Simulation summary

SiO2 (silicon(IV) oxide) in #5, neutral V_Si center (site 1 of 2), supercell of 36 atoms by HSE06@PBE -> calculated maximum gap around the Fermi energy 4.083 eV, calculated E_gap (HOMO-LUMO) 1.809 eV, net magnetic moment of the simulation cell (spin only) 2 Bohr magnetons, maximum atom-resolved spin moment 0.392 Bohr magnetons; vs lab value: undoped SiO2 (amorphous, fused silica): band gap = 9.0 eV (298 K)
sulvanite copper niobium sulfide by DFT-r2SCAN -> calculated maximum gap around the Fermi energy 1.819 eV, calculated E_gap (HOMO-LUMO) 1.819 eV
WSSe in #156 by HSEsol -> calculated maximum gap around the Fermi energy 0.859 eV, calculated E_gap (HOMO-LUMO) 0.859 eV; vs lab value: WSSe (P3m1): optical gap = 1.9 eV (film, 1 layer, 0 K, photoluminescence)
ordered Ga0.5Al0.5As in #8, neutral Al_Ga center (site 2 of 4), supercell of 32 atoms by HSE06@PBE -> calculated maximum gap around the Fermi energy 1.916 eV, calculated E_gap (HOMO-LUMO) 1.916 eV
Sn2S3Te in R-3m by DFT-r2SCAN -> calculated maximum gap around the Fermi energy 0.211 eV, calculated E_gap (HOMO-LUMO) 0.211 eV
cubic aluminium trifluoride, Mg_Al center, 1 out of 8 by DFT-PBE -> calculated maximum gap around the Fermi energy 7.294 eV, calculated E_gap (HOMO-LUMO) 0.000 eV; vs lab value: undoped AlF3 (R-3c): band gap = 11.0 eV (approximate value)
ordered Hf0.25Zr0.75O2 in #121, neutral V_Zr center (site 1 of 2), supercell of 24 atoms by DFT-HSE06 (remark: doubtful) -> calculated maximum gap around the Fermi energy 3.204 eV, calculated E_gap (HOMO-LUMO) 1.496 eV, net magnetic moment of the simulation cell (spin only) 0.000 Bohr magnetons, maximum atom-resolved spin moment 0.694 Bohr magnetons
zinc-blende gallium monoarsenide in #216 by r²SCAN+D3(BJ) -> calculated maximum gap around the Fermi energy 0.579 eV, calculated E_gap (HOMO-LUMO) 0.579 eV; vs lab value: band gap = 1.43 eV (bulk)
ordered MgS0.25Te0.75 in #156, neutral H_i center, supercell of 32 atoms by HSE06@PBE (remark: doubtful) -> calculated maximum gap around the Fermi energy 1.223 eV
MoSSe, neutral Se_S center in a sheet, supercell of 36 atoms by DFT-PBEsol -> calculated maximum gap around the Fermi energy 1.688 eV, calculated E_gap (HOMO-LUMO) 1.688 eV
minium (trilead tetraoxide) by HSE06@PBE -> calculated maximum gap around the Fermi energy 2.005 eV, calculated E_gap (HOMO-LUMO) 2.005 eV; vs lab value: band gap = 2.1 eV (n-type)
GaAl2PAs2 in #8 by DFT-PBEsol -> calculated maximum gap around the Fermi energy 1.313 eV, calculated E_gap (HOMO-LUMO) 1.313 eV
Sc4YAlN6 in #5 by optB88-vdW -> calculated maximum gap around the Fermi energy 0.339 eV, calculated E_gap (HOMO-LUMO) 0.339 eV
ordered Sn0.5Si0.5O2 in #113, neutral V_Sn center, supercell of 24 atoms by PBE+D3(BJ) -> calculated maximum gap around the Fermi energy 1.466 eV, calculated E_gap (HOMO-LUMO) 0.000 eV
HfSSe in #156, Te_S center (site 3 of 3), 1 out of 12 by PBE+D3(BJ) -> calculated maximum gap around the Fermi energy 0.207 eV, calculated E_gap (HOMO-LUMO) 0.207 eV
Al6P5N in #157 by vdW-DF -> calculated maximum gap around the Fermi energy 1.757 eV, calculated E_gap (HOMO-LUMO) 1.757 eV
Mg2GeSiN4 in Pc, O substituting for N (site 4 of 4), 1 in 16 by DFT-PBE -> calculated maximum gap around the Fermi energy 2.059 eV, calculated E_gap (HOMO-LUMO) 0.252 eV
GeSi2N4 in #6 by PBE0 -> calculated maximum gap around the Fermi energy 6.069 eV, calculated E_gap (HOMO-LUMO) 6.069 eV
ordered Sn0.75Ge0.25O2 in #65 by DFT-HSE06 -> calculated maximum gap around the Fermi energy 2.660 eV, calculated E_gap (HOMO-LUMO) 2.660 eV
ordered Mg0.5Zn0.5O in #166, Ga_Zn center, +1% equibiaxial strain in (0001) ∥ cubic {111}, replacing 1 in every 7 by DFT-PBE -> calculated maximum gap around the Fermi energy 2.112 eV, calculated E_gap (HOMO-LUMO) 0.000 eV; vs lab value: Mg0.5Zn0.5O (alloy, P63mc): band gap = 4.5 eV (film)
B5P3As2 in #160, neutral Li_i center, supercell of 40 atoms by GFN1-xTB (tight binding) -> calculated maximum gap around the Fermi energy 1.611 eV, calculated E_gap (HOMO-LUMO) 0.000 eV
ordered Al0.75In0.25Sb in #215, neutral H_i center, supercell of 32 atoms by DFT-PBEsol -> calculated maximum gap around the Fermi energy 0.719 eV, calculated E_gap (HOMO-LUMO) 0.000 eV
clinoenstatite-type magnesium metagermanate by DFT (LDA) -> calculated maximum gap around the Fermi energy 2.314 eV, calculated E_gap (HOMO-LUMO) 2.314 eV; vs lab value: MgGeO3 (Pbca): optical gap = 5.68 eV (polycrystal, 295 K, diffuse reflectance)
Ga6TeSe5, neutral V_Ga center (next to 1 Ga, 2 Se and 1 Te) in a sheet, supercell of 36 atoms by DFT-PBEsol -> calculated maximum gap around the Fermi energy 1.255 eV, calculated E_gap (HOMO-LUMO) 0.102 eV
GeSc4Te7 in #164, neutral V_Sc center (site 2 of 2), supercell of 36 atoms by DFT-PBE (remark: doubtful) -> calculated maximum gap around the Fermi energy 0.269 eV
layered hexagonal AlN in P63/mmc, O substituting for N, 1 in 24 by DFT-HSE06 -> calculated maximum gap around the Fermi energy 4.514 eV, calculated E_gap (HOMO-LUMO) 0.000 eV; vs lab value: undoped AlN (adamantine, P63mc): band gap = 6.2 eV (300 K)
HfO2 in Pbca, neutral Hf vacancy, 24-atom cell by HSE06@PBE -> calculated maximum gap around the Fermi energy 3.602 eV, calculated E_gap (HOMO-LUMO) 1.502 eV, net magnetic moment of the simulation cell (spin only) 4 Bohr magnetons, maximum atom-resolved spin moment 0.399 Bohr magnetons; vs lab value: undoped HfO2 (monoclinic, P21/c): band gap = 5.7 eV
WO3 (tungstia) in #113, Nb_W center, 1 out of 8 by optB88-vdW -> calculated maximum gap around the Fermi energy 1.172 eV, calculated E_gap (HOMO-LUMO) 0.000 eV; vs lab value: undoped WO3 (phase not stated): band gap = 2.7 eV (indirect, approximate)
zinc-blende CdSe in F-43m by HSE06@PBE -> calculated maximum gap around the Fermi energy 1.320 eV, calculated E_gap (HOMO-LUMO) 1.320 eV; vs lab value: band gap = 1.7 eV (zincblende, 300 K)
24R-carborundum, In_Si center (site 6 of 8), 4.17% In doping by DFT (LDA) -> calculated maximum gap around the Fermi energy 1.208 eV, calculated E_gap (HOMO-LUMO) 0.000 eV; vs lab value: undoped SiC (24R, R3m): band gap = 2.73 eV (indirect, exciton energy gap, free-exciton binding energy not added, low temperature, optical absorption and luminescence)
chalcopyrite magnesium silicon arsenide, neutral H_i center, supercell of 32 atoms by DFT-PBE -> calculated maximum gap around the Fermi energy 1.203 eV, calculated E_gap (HOMO-LUMO) 0.000 eV; vs lab value: undoped MgSiAs2 (I-42d): band gap = 1.83 eV
ordered WSe0.25Te1.75 in #8, neutral O_i center, supercell of 24 atoms by DFT-HSE06 (remark: doubtful: the step to a band edge, which was taken from another method's bands, may not hold here) -> calculated maximum gap around the Fermi energy 1.260 eV, calculated E_gap (HOMO-LUMO) 1.260 eV